With HSE, we obtain for a (010) film of scandium titanium germanide (ScTiGe4) (about 9 Å thick, orientation given in the ordered crystal's axes, with yttrium in place of the outermost scandium) a calculated band gap Eg of 0.00 eV. Calculations on the (1 1 1) surface plane of titanium telluride (Ti3Te) (Pm-3m) (d_slab = 11.8 Å) with HSE yield a calculated band gap Eg of 0.00 eV. Calculations on the (1 1 0) surface plane of Zn2SeTe (I-42d) (d_slab = 6.2 Å) with N12-SX yield a calculated band gap Eg of 2.69 eV. When bulk ZnSe0.5Te0.5 (alloy, F-43m) is measured, the band gap is 2.3 eV. Calculations on the (10-10) surface of PtAs (P63/mmc) (13.4 Å film) with HSE yield a calculated band gap Eg of 0.00 eV. Calculations on the (0 0 1) surface plane of intermetallic NiAu2 (C2/m) (d_slab = 6.7 Å) with HISS yield a calculated band gap Eg of 0.00 eV. Calculations on the (10-10) surface of TiPdSi (P-62m) (9.2 Å film) with r²SCAN+SOC yield a calculated band gap Eg of 0.00 eV. With HSEsol, we obtain for a sheet of Hf5SSe9 (Cm) (1 layer) a calculated band gap Eg of 1.30 eV. Calculations on M-YTaO4 (C2/c) with SOGGA11 yield a calculated band gap Eg of 4.13 eV. In the lab, it shows a band gap of 5.0 eV (transmittance). Calculations on Ba4Ca2SnGeTe8 (C2/m) with HSE yield a calculated band gap Eg of 2.04 eV. With r²SCAN+SOC, we obtain for Ag8SbAsP (C2) a calculated band gap Eg of 0.00 eV. Calculations on the (1 0 0) surface plane of cadmium zinc oxide (CdZn2O3) (I-4m2) (d_slab = 8.3 Å) with HISS yield a calculated band gap Eg of 2.80 eV. With HSE, we obtain for the (1 1 0) surface plane of intermetallic Pd2AuCu3 (P4/mmm) (d_slab = 6.4 Å) a calculated band gap Eg of 0.00 eV. With GGA-PBEsol, we obtain for intermetallic CoPtAl6 (Cm) a calculated band gap Eg of 0.00 eV. With GGA-PBEsol, we obtain for intermetallic Ir3Sn (P4/mmm) a calculated band gap Eg of 0.00 eV. With sX-LDA, we obtain for CsHgFCl2 (P21/m) a calculated band gap Eg of 3.68 eV. With HSE, we obtain for the (1 1 0) surface plane of intermetallic RhAuCuZn (F-43m) (d_slab = 4.3 Å) a calculated band gap Eg of 0.00 eV. Calculations on a (110) film of intermetallic Ta3W (thickness: approx. 9 Å) with HSE yield a calculated band gap Eg of 0.00 eV. Calculations on intermetallic Au2In6Sn (P-3m1) with HSE yield a calculated band gap Eg of 0.00 eV. Calculations on the (1 1 0) surface plane of intermetallic Y2CuGa (P4/mmm) (d_slab = 4.9 Å) with HSE yield a calculated band gap Eg of 0.00 eV. With HSE, we obtain for niobium arsenide (Nb2As3) (C2/m) a calculated band gap Eg of 0.00 eV. With DFT-LDA, we obtain for δ-Ni2Al3 a calculated band gap Eg of 0.00 eV. Calculations on In3P2Sb (I-4m2) with B1WC yield a calculated band gap Eg of 0.57 eV. With r²SCAN+D3(BJ), we obtain for the (1 0 0) surface plane of intermetallic Ru2PtAl3 (Cmmm) (d_slab = 8.4 Å) a calculated band gap Eg of 0.00 eV. With optB88-vdW, we obtain for the (0 0 1) surface plane of titanium tantalum boride (TiTaB3) (Cmcm) (d_slab = 6.1 Å) a calculated band gap Eg of 0.00 eV.